DFT results

With HSE, we obtain for Ca3WO6 in P21/c a calculated minimum direct band gap of 4.98 eV, a calculated electronic band gap E_g with SOC included of 4.70 eV, a mass density of 5.17 g/cm^3 and an E_hull (compound itself excluded from the hull) of 21 meV/atom. As measured, Ca3WO6 (P21/c) has a band gap of 3.6 eV (powder, diffuse reflectance).